Calculations on tetragonal ordered NiSe₀.₂₅Te₀.₇₅ (P4mm, No. 99) with DFT (LDA) (remark: without LO-TO splitting) yield an ω_max(Γ) of 265 cm^-1.

With SevenNet-0 (machine-learned potential), we obtain for rhombohedral MgCd₂ZnO₄ (R3m, No. 160) (remark: without LO-TO splitting) an ω_max(Γ) of 549 cm^-1.

With SevenNet-0 (machine-learned potential), we obtain for orthorhombic Nb₂SiS (Imm2, No. 44) (remark: without LO-TO splitting) an ω_max(Γ) of 360 cm^-1.

Calculations on Se (P3121) with PET-OMat-S+D3(BJ) (machine-learned potential) (remark: without LO-TO splitting) yield an ω_max(Γ) of 207 cm^-1. Experiment gives Se (P3121) a highest zone-centre phonon of 237 cm⁻¹ (Raman-active A1 mode).

With rev-vdW-DF2, we obtain for trigonal ordered TiS₀.₅Se₁.₅ (P3m1, No. 156) (remark: without LO-TO splitting) an ω_max(Γ) of 349 cm^-1.

Calculations on A-lanthanum oxide with MACE-MPA-0 (machine-learned potential) (remark: without LO-TO splitting) yield an ω_max(Γ) of 408 cm^-1. When it is measured, the highest zone-centre phonon is 408 cm⁻¹ (single crystal, Raman spectroscopy).

With DFT-PBE, we obtain for trigonal Hg₂ZnS₂Se (P3m1, No. 156) (under uniaxial strain of -3% in the [1-100] direction, other dimensions fixed) (remark: without LO-TO splitting) an ω_max(Γ) of 283 cm^-1.

With MACE-MPA-0 (machine-learned potential), we obtain for NbZrSi2O8 (P-4m2) (remark: without LO-TO splitting) an ω_max(Γ) of 767 cm^-1.

With SevenNet-l3i5+D3(BJ) (machine-learned potential), we obtain for Al2SeS (P-6m2) (remark: without LO-TO splitting) an ω_max(Γ) of 554 cm^-1.

Calculations on rhombohedral CaZnAsI (R3m, No. 160) with DFT-PBE (remark: without LO-TO splitting) yield an ω_max(Γ) of 219 cm^-1.

With DFT-PBEsol, we obtain for cesium tin(IV) iodide double perovskite (-2% uniaxial deformation along [001]) (remark: without LO-TO splitting) an ω_max(Γ) of 159 cm^-1.

With PET-OMat-S (machine-learned potential), we obtain for orthorhombic MnFe₂Pd₃Ni₆ (Pmm2, No. 25) (remark: without LO-TO splitting) an ω_max(Γ) of 254 cm^-1.

With DFT-PBE, we obtain for Ag2MnSn (Fm-3m) (remark: without LO-TO splitting) an ω_max(Γ) of 133 cm^-1.

Calculations on hexagonal Li₆MgO₄ (P6₃mc, No. 186) with MACE-MPA-0 (machine-learned potential) (remark: without LO-TO splitting) yield an ω_max(Γ) of 678 cm^-1.

With DFT-PBEsol, we obtain for orthorhombic Rb₂Ni₃S₄ (Fmmm, No. 69) (-2.25% uniaxial deformation along [010]) (remark: without LO-TO splitting) an ω_max(Γ) of 386 cm^-1.

With PBE+D3(BJ), we obtain for rhombohedral BiSbSeTe₂ (R3m, No. 160) (remark: without LO-TO splitting) an ω_max(Γ) of 170 cm^-1.